Simulation summary

ordered HfS₀.₅Se₁.₅ (P3m1, no. 156) / HSE06 / theoretical minimum direct energy gap 2.024 eV [experimental value: HfS0.5Se1.5 (alloy, P-3m1): band gap 1.35 eV (300 K, optical absorption edge)]
SiGe (P-6m2) / r²SCAN / theoretical minimum direct energy gap 0.820 eV
NbTa₂N₃ (P3̄m1, no. 164) / PET-OMat-S (machine-learned potential) (remark: without LO-TO splitting) / maximum zone-center phonon frequency (no LO-TO splitting) 538 cm^-1
SnO2 (P6222) / MACE-MPA-0 (machine-learned potential) / volume per atom 23 Å^3/atom [experimental value: SnO2 (P42/mnm): volume 11.92 Å³/atom (diffraction)]